Computed values

DFT-PBE gives O6PbSc2Zr in R32 a calculated VBM–CBM gap of 2.35 eV.
optB88-vdW gives ordered Hf0.5Zr0.5Se2 in P21/m (uniaxial [100] strain of -3%) an electron effective mass of 0.39 m_e.
DFT (LDA) predicts that Fe3Ni5Pt4 in Pmmm has a net spin moment of 1.12 Bohr magnetons per atom.
DFT-PBE predicts that Ta3HfC2 in P63/mmc has a mean atomic volume of 14.4 Å3/atom.
In the lab, AlN (F-43m) shows an electronic permittivity of 4.2 (zinc blende). In the lab, AlN (wurtzite, P63mc) shows a refractive index of 2.15 (300 K, infrared). RPBE+D4 predicts that AlN in F-43m has a one-third of the trace of the high-frequency dielectric tensor of 4.583, an isotropically averaged refractive index n(λ → ∞) of 2.141 and a birefringence n_∥ − n_⊥ relative to the optic axis of 0.000.
In experiments on unstrained Co2In9K (P6/mmm), the volume is 23.63 Å³/atom (293 K, diffraction). DFT-PBEsol predicts that Co2In9K in P6/mmm (-3% (10-10) biaxial strain) has a mean atomic volume of 21.9 Å3/atom.
PBE+U predicts that CoMg6MnO8 in P4/mmm has a largest local spin magnetic moment μ_spin of 4.570 μ_B.
DFT-PBE predicts that HfO8Ti2Zr in C2/m (uniaxial [001] strain of -2.25%) has a mean atomic volume of 11.7 Å3/atom.
EAM (force field) predicts that Co4MoTi in P-6m2 has a stiffness matrix element C44 of 45.03 GPa.
Experimentally, GeTe (Fm-3m) has a = 5.996 Å (rock salt) and a density of 6.14 g/cm³ (halite). DFT-r2SCAN predicts that cubic GeTe in Fm-3m has a cell parameter a of 5.974 Å, a density of 6.236 g/cm3 and a mean nearest-neighbour distance of 2.987 Å.
When unstrained BN (hexagonal, AA' stacking, P63/mmc) is measured, the highest zone-centre phonon is 1366 cm⁻¹ (Raman spectroscopy). rev-vdW-DF2 predicts that h-BN (-0.5% (0001) biaxial strain) (remark: without LO-TO splitting) has a highest phonon wavenumber at q = 0 (without LO–TO splitting) of 1374 1/cm.
SevenNet-0 (machine-learned potential) gives FNZr in P4/nmm a mean atomic volume of 12.6 Å3/atom.
Experimentally, BiLiO3 (Pccn) has a band gap of 1.63 eV. vdW-DF predicts that BiLiO3 in P21/c has a calculated VBM–CBM gap of 0.58 eV.
DFT-r2SCAN gives Ru7Co in P4/mmm (+0.8% uniaxial strain along [001]) a calculated VBM–CBM gap of 0.00 eV.
DFT-PBEsol gives 2H-CuInO2 in P63/mmc (-1.2% (0001) biaxial strain) a calculated VBM–CBM gap of 0.38 eV.
DFT-PBE predicts that As6Ba4Cd3Cr2 in Cmcm has a cell parameter a of 4.687 Å, a b-axis length of 20.50 Å and a cell parameter along the c axis of 17.29 Å.
rev-vdW-DF2 gives a sheet of InS (+1.5% uniaxial strain in its plane, at right angles to a shortest lattice vector) an E_strain of 1.236 meV atom⁻¹ and a uniaxial membrane stress (negative in compression) of 0.800 N/m.
DFT-PBE gives ordered PbSe0.25S0.75 in Pm-3m (+1.2% (001) biaxial strain) an E_strain of 3.223 meV atom⁻¹ and an average in-plane normal stress (+ tensile, − compressive) of 1.518 GPa.
CHGNet 0.3.0+D3(BJ) (machine-learned potential) gives Cu2InScO4 in P-31m (-1.5% uniaxial strain along [0001]) a mean atomic volume of 13.2 Å3/atom.
PBE+D3(BJ) predicts that beta-Cl4Re (under uniaxial strain of +2% in the [001] direction, other dimensions fixed) has a mean nearest-neighbour distance of 2.339 Å, a minimum first-shell coordination distance d_min of Cl of 2.276 Å and a longest Cl bond length in the first coordination shell of 2.464 Å.
PBE+U predicts that La3NiO8Sn in Cmcm has an E_f of -2.85 eV per atom.
PET-OMat-S (machine-learned potential) gives AlAs2Y in P4/mmm (constrained to the ScAlAs2 lattice) a K_0 of 113 GPa.
CHGNet 0.3.0 (machine-learned potential) gives N6NbTi5 in C2/m a mean atomic volume of 9.8 Å3/atom.
DFT-PBEsol gives CuMnS7V2 in C2 a net spin moment of 0.36 Bohr magnetons per atom.
DFT-PBE predicts that CaCu3Zn2 in Cmmm (-2% (010) biaxial strain) has a cell parameter a of 5.151 Å, a b-axis length of 9.099 Å, a cell parameter along the c axis of 4.048 Å, a density of 6.327 g/cm3, a mean nearest-neighbour distance of 2.595 Å and a minimum first-shell coordination distance d_min of Cu of 2.516 Å.
DFT-PBEsol predicts that CoFe2Ni in P4/mmm (external pressure of 5 GPa) (remark: doubtful) has a density of electronic states g(E) within roughly 0.4 eV on either side of the Fermi level of 1.075 states/eV per atom and a DOS spin polarization near E_F of -66.52 %.
PET-OMat-S (machine-learned potential) gives Pb6Se5Te in P-6m2 a Hill-averaged shear modulus G_H of 6.96 GPa, a polycrystalline Young's modulus (Hill) of 19.63 GPa and an isotropic Poisson ratio (VRH) of 0.410.
PET-MAD-S 1.6 (machine-learned potential) predicts that HfNSiZr in R3m has a Hill-averaged shear modulus G_H of 85.85 GPa, a polycrystalline Young's modulus (Hill) of 219.2 GPa, a stiffness matrix element C11 of 261.0 GPa, a stiffness matrix element C12 of 96.15 GPa, a stiffness matrix element C13 of 110.0 GPa and a stiffness matrix element C33 of 328.9 GPa.
DFT (LDA) gives Cd2IP in R3m (-0.5% (0001) biaxial strain) an E_strain of 0.497 meV atom⁻¹ and an average in-plane normal stress (+ tensile, − compressive) of -0.541 GPa.
DFT-PBEsol predicts that CoIrMn2 in C2/m (+3% (001) biaxial strain) (remark: not the ground state; doubtful) has a net spin moment of 0.43 Bohr magnetons per atom.
DFT-r2SCAN predicts that Al4P2AsSb in P-42m (-3.6% uniaxial strain along [110]) has an E_strain of 11.80 meV atom⁻¹ and a uniaxial stress (tension positive) of -4.566 GPa.
DFT-PBEsol gives MnPBr in Pca21 (no spin) (remark: doubtful) a density of electronic states g(E) within roughly 0.4 eV on either side of the Fermi level of 1.246 states/eV per atom.